Computed values

Calculations on NiFeO3 (space group R32) with r2SCAN+rVV10 yield a maximum local magnetic moment of 3.19 μ_B, a Js of 0.00 T and a magnitude of the spin polarisation of the Fermi-level density of states of 0.0 %.
Calculations on BaCaMn2O6 (space group P-62c) with r2SCAN yield a maximum local magnetic moment of 2.39 μ_B, a Js of 0.00 T and a magnetic energy difference ΔE = E_other − EFM (lowest-energy other order) of -97 meV per magnetic atom.
Calculations on Eu3O3Br2 (space group #166) with PBE yield a maximum local magnetic moment of 6.24 μ_B, a Js of 1.26 T, a magnitude of the spin polarisation of the Fermi-level density of states of 100 % and a magnetic energy difference ΔE = E_other − EFM (lowest-energy other order) of 1 meV per magnetic atom.
Calculations on A15 AuV3 with r2SCAN yield a maximum local magnetic moment of 1.15 μ_B, a Js of 0.00 T, a magnitude of the spin polarisation of the Fermi-level density of states of 0.0 % and a magnetic energy difference ΔE = E_other − EFM (lowest-energy other order) of -40 meV per magnetic atom.
With r2SCAN+rVV10, we obtain for Mn2OF3 (space group #12) a maximum local magnetic moment of 3.87 μ_B, a Js of 0.00 T and a magnetic energy difference ΔE = E_other − EFM (lowest-energy other order) of -29.3 meV per magnetic atom.
With r2SCAN, we obtain for Mn3Te4 (space group Fd-3m) a maximum local magnetic moment of 4.31 μ_B, a Js of 0.76 T, a magnitude of the spin polarisation of the Fermi-level density of states of 100 % and a magnetic energy difference ΔE = E_other − EFM (lowest-energy other order) of 6.5 meV per magnetic atom.
Calculations on Mn4Cu2Te5 (space group #5) with r2SCAN yield a maximum local magnetic moment of 4.31 μ_B, a Js of 0.00 T and a magnetic energy difference ΔE = E_other − EFM (lowest-energy other order) of -106.1 meV per magnetic atom.
With r2SCAN, we obtain for Pt2Ni2FeTh (space group #38) a maximum local magnetic moment of 2.89 μ_B, a Js of 0.44 T, a magnitude of the spin polarisation of the Fermi-level density of states of 52 % and a magnetic energy difference ΔE = E_other − EFM (lowest-energy other order) of 10 meV per magnetic atom.
With r2SCAN+rVV10, we obtain for ZnPtIrLi (space group #139) (remark: the magnetic order is undecided) a maximum local magnetic moment of 0.31 μ_B, a Js of 0.07 T, a magnitude of the spin polarisation of the Fermi-level density of states of 16 % and a magnetic energy difference ΔE = E_other − EFM (lowest-energy other order) of 0.9 meV per magnetic atom.
Calculations on ZrTi (space group P6/mmm) with r2SCAN yield a maximum local magnetic moment of 0.91 μ_B, a Js of 0.00 T and a magnitude of the spin polarisation of the Fermi-level density of states of 0.0 %.
With r2SCAN, we obtain for ZnMnSrGe2 (space group #119) a maximum local magnetic moment of 3.83 μ_B, a Js of 0.45 T, a magnitude of the spin polarisation of the Fermi-level density of states of 41 % and a magnetic energy difference ΔE = E_other − EFM (lowest-energy other order) of 9.8 meV per magnetic atom.
Calculations on Mn3Li2N3 (space group #59) with r2SCAN yield a maximum local magnetic moment of 3.30 μ_B, a Js of 0.00 T, a magnitude of the spin polarisation of the Fermi-level density of states of 0.0 % and a magnetic energy difference ΔE = E_other − EFM (lowest-energy other order) of -414 meV per magnetic atom.
Calculations on Ga4Zn5Co3 (space group #123) with r2SCAN yield a maximum local magnetic moment of 0.56 μ_B, a Js of 0.00 T and a magnitude of the spin polarisation of the Fermi-level density of states of 0.0 %.
With r2SCAN+U, we obtain for OsFe3O8 (space group #65) a maximum local magnetic moment of 3.88 μ_B, a Js of 0.00 T and a magnetic energy difference ΔE = E_other − EFM (lowest-energy other order) of -109.1 meV per magnetic atom.
With r2SCAN, we obtain for PtPdMn2 (space group #139) a maximum local magnetic moment of 4.08 μ_B, a Js of 0.00 T, a magnitude of the spin polarisation of the Fermi-level density of states of 0.0 % and a magnetic energy difference ΔE = E_other − EFM (lowest-energy other order) of -168 meV per magnetic atom. Measurements on PtPdMn2 (alloy, P4/mmm) find an ordered moment of 4.09 μB (for Mn, 296 K, neutron powder diffraction).
Calculations on Al2Ir4MnTi (space group #123) with r2SCAN+rVV10 yield a maximum local magnetic moment of 3.85 μ_B, a Js of 0.53 T, a magnitude of the spin polarisation of the Fermi-level density of states of 99 % and a magnetic energy difference ΔE = E_other − EFM (lowest-energy other order) of 48 meV per magnetic atom.
With HSE06, we obtain for Rb2O7Cl (space group #38) a maximum local magnetic moment of 0.31 μ_B and a Js of 0.06 T.
With r2SCAN+rVV10, we obtain for MnCrSb (space group #216) a maximum local magnetic moment of 3.95 μ_B, a Js of 0.07 T, a magnitude of the spin polarisation of the Fermi-level density of states of 30 % and a magnetic energy difference ΔE = E_other − EFM (lowest-energy other order) of -657 meV per magnetic atom.
With r2SCAN+U, we obtain for manganic fluoride (space group #69) a maximum local magnetic moment of 3.13 μ_B, a Js of 0.00 T and a magnetic energy difference ΔE = E_other − EFM (lowest-energy other order) of -5 meV per magnetic atom. As measured, MnF3 (monoclinic, C2/c) has an ordered moment of 4 μB (for Mn, neutron diffraction).
With r2SCAN+U, we obtain for manganite (manganese(III) oxide hydroxide) a maximum local magnetic moment of 3.33 μ_B, a Js of 0.00 T and a magnetic energy difference ΔE = E_other − EFM (lowest-energy other order) of -37 meV per magnetic atom.
With r2SCAN, we obtain for CrMnRbSe2 (space group #156) a maximum local magnetic moment of 4.04 μ_B, a Js of 0.00 T and a magnetic energy difference ΔE = E_other − EFM (lowest-energy other order) of -374 meV per magnetic atom.
With r2SCAN+U, we obtain for MnFeO2 (space group P-4m2) a maximum local magnetic moment of 4.02 μ_B, a Js of 0.23 T and a magnetic energy difference ΔE = E_other − EFM (lowest-energy other order) of -154.7 meV per magnetic atom.
Calculations on NaGd3N2F4 (space group P-3m1) with PBE yield a maximum local magnetic moment of 6.79 μ_B, a Js of 0.00 T and a magnetic energy difference ΔE = E_other − EFM (lowest-energy other order) of -3 meV per magnetic atom.
Calculations on In4GdTe5 (space group #87) with r2SCAN+rVV10 (remark: the magnetic order is undecided) yield a maximum local magnetic moment of 7.05 μ_B, a Js of 0.00 T, a magnitude of the spin polarisation of the Fermi-level density of states of 0.0 % and a magnetic energy difference ΔE = E_other − EFM (lowest-energy other order) of -2 meV per magnetic atom.
Calculations on SrLaTiO4 (space group I4mm) with r2SCAN yield a maximum local magnetic moment of 0.53 μ_B, a Js of 0.00 T, a magnitude of the spin polarisation of the Fermi-level density of states of 0.0 % and a magnetic energy difference ΔE = E_other − EFM (lowest-energy other order) of -6.5 meV per magnetic atom.
Calculations on Rh3Mn2As (space group #164) with r2SCAN yield a maximum local magnetic moment of 4.01 μ_B, a Js of 1.38 T, a magnitude of the spin polarisation of the Fermi-level density of states of 95 % and a magnetic energy difference ΔE = E_other − EFM (lowest-energy other order) of 45.9 meV per magnetic atom.
Calculations on Eu2RuGe (space group Amm2) with r2SCAN yield a maximum local magnetic moment of 6.81 μ_B, a Js of 1.62 T, a magnitude of the spin polarisation of the Fermi-level density of states of 48 % and a magnetic energy difference ΔE = E_other − EFM (lowest-energy other order) of 11 meV per magnetic atom.
Calculations on cubic FeBaO3 with r2SCAN+U yield a maximum local magnetic moment of 3.60 μ_B, a Js of 0.75 T and a magnitude of the spin polarisation of the Fermi-level density of states of 63 %. As measured, it has a saturation moment per atom of 0.7 μB (cubic perovskite, powder, in a saturating field, magnetisation).
With r2SCAN, we obtain for BaSrRu2O6 (space group P4/mmm) a maximum local magnetic moment of 1.16 μ_B, a Js of 0.39 T, a magnitude of the spin polarisation of the Fermi-level density of states of 64 % and a magnetic energy difference ΔE = E_other − EFM (lowest-energy other order) of 11 meV per magnetic atom.
With r2SCAN, we obtain for diiron nitride (space group #2) a maximum local magnetic moment of 2.90 μ_B, a Js of 1.19 T, a magnitude of the spin polarisation of the Fermi-level density of states of 33 % and a magnetic energy difference ΔE = E_other − EFM (lowest-energy other order) of -46 meV per magnetic atom. As measured, Fe2N (Pbcn) has an ordered moment of 0.06 μB (for Fe, average moment per Fe). As measured, Fe2N (ζ, Pbcn) has a saturation moment per atom of 0.033 μB (0 K).
With HSE06, we obtain for CoCuF6 (space group #149) a maximum local magnetic moment of 3.16 μ_B and a Js of 0.27 T.
Calculations on WCr3O8 (space group #3) with r2SCAN+U yield a maximum local magnetic moment of 2.35 μ_B, a Js of 0.77 T and a magnetic energy difference ΔE = E_other − EFM (lowest-energy other order) of 6.5 meV per magnetic atom.